DFT results

Compound, Symmetry, System, Theory, Remark, Result, experimental value
Fe₃Li₂TeO₈, #186, +1.5% biaxial strain parallel to (0001), GGA-PBE, -, magnetic moment 1.0 Bohr magnetons per atom, -
In₂YLaO₆, #156, -, LAK, -, formation energy -2.8 eV/atom, -
TaP, #109, -, GGA-PBEsol, -, Hill shear modulus 125.3 GPa; E_VRH 315.9 GPa; elastic stiffness coefficient c11 375.3 GPa; elastic stiffness coefficient c12 181.0 GPa; elastic stiffness coefficient c13 144.6 GPa; elastic stiffness coefficient c33 307.3 GPa, -
Co₃Ta₃Ge₂Si, #174, -, GGA-PBE, -, formation energy -0.4 eV/atom, -
Zn₂Pb₄SeTe₅, #6, +0.5% uniaxial deformation along [100], GGA-PBE, -, a 7.818 Å; cell length b 4.460 Å; c 12.30 Å; volumetric mass density 6.689 g/cc; mean nearest-neighbor separation 2.849 Å; shortest Se nearest-neighbour distance 2.930 Å, -
trigonal Se, -, -, revPBE+D3, -, direction-averaged hole mass m_h (harmonic mean) 0.307 m_0, "hole mass 1.4 m_e (trigonal, density-of-states)"
MoP, #187, -1.5% biaxial strain parallel to (0001), LDA, -, minimum optical phonon frequency ω_min at the Γ point (imaginary modes negative) 428.3 cm^-1, -
WNbS₃Se, #156, -, PBE+D3(BJ), -, elastic stiffness coefficient c33 71.08 GPa; elastic stiffness coefficient c44 13.76 GPa; ν (Hill average) 0.245, -
Li₄PCl, #166, -1.5% biaxial strain parallel to (0001), HSE06@PBE, -, calculated minimum vertical band gap 1.451 eV, -
AlBN2, P-6m2, at 2 GPa, GW (G0W0 from LDA), -, calculated minimum vertical band gap 3.542 eV, -
CuLaRbO₃, #44, -, GGA-PBEsol, -, a 3.659 Å; cell length b 4.057 Å; c 12.30 Å; volumetric mass density 6.110 g/cc; mean nearest-neighbor separation 2.103 Å; shortest La nearest-neighbour distance 2.231 Å, -
half-Heusler SnPtMn, -, -, WC, -, mean atomic volume 19 Å^3/atom, volume 20.48 Å³/atom (diffraction)
zinc-blende GaAs, #216, -, mBJ, -, direction-averaged hole mass m_h (harmonic mean) 0.158 m_0, hole mass 0.5 m_e (298 K)
HfV4C2N3, R3m, at 8 GPa, PET-OMat-S (machine-learned potential), -, mean atomic volume 9 Å^3/atom, -
Y2Sc3InP6, Cm, -, r²SCAN, -, DOS within ~0.4 eV of E_F 0.111 states/eV per atom, -
sulvanite NbCu₃S₄, #215, "ε = +2% along [001], all other strain components zero", r²SCAN, without LO-TO splitting, highest phonon wavenumber at q = 0 (without LO–TO splitting) 432 cm^-1, unstrained NbCu3S4 (P-43m): highest zone-centre phonon 440 cm⁻¹ (infrared reflectivity)
wurtzite InN, -, at p = 3 GPa, PET-OMat-S (machine-learned potential), -, mean atomic volume 16 Å^3/atom, InN (P63mc) at ambient pressure: volume 15.39 Å³/atom (diffraction)
Al₄SbAs₂P, #111, at the lattice parameters of Ga₄SbAs₂P, LDA, -, direction-averaged hole mass m_h (harmonic mean) 0.239 m_0, -
ordered CdSe₀.₂Te₀.₈, #160, -0.8% biaxial strain parallel to (0001), bond-order (force field), -, strain-induced change in total energy 0.940 meV atom⁻¹; average of the two in-plane principal stresses (tension taken as positive) -0.586 GPa, -
Ni₆FeMn, #123, -, PET-OMat-S (machine-learned potential), without LO-TO splitting, highest phonon wavenumber at q = 0 (without LO–TO splitting) 283 cm^-1, -
HfZr2N3, P-3m1, +2.4% uniaxial strain along [11-20], GGA-PBEsol, -, DOS within ~0.4 eV of E_F 0.320 states/eV per atom; strain-induced change in total energy 7.147 meV atom⁻¹; uniaxial stress σ (positive in tension) 8.352 GPa, -
Hg2Cd5S6Te, R3m, -, GGA-PBEsol, -, volumetric mass density 5.801 g/cc; mean nearest-neighbor separation 2.549 Å; a 4.197 Å; c 72.24 Å; average Cd-site bond length (4 nearest neighbors) 2.585 Å, -
PbTiSr₂O₆, #38, at p = 3 GPa, GGA-PBE, -, direction-averaged hole mass m_h (harmonic mean) 1.308 m_0, -
Bi₂PbTe₄, -, two-dimensional (2D) nanosheet, WC, -, ionisation energy 5.4 eV, -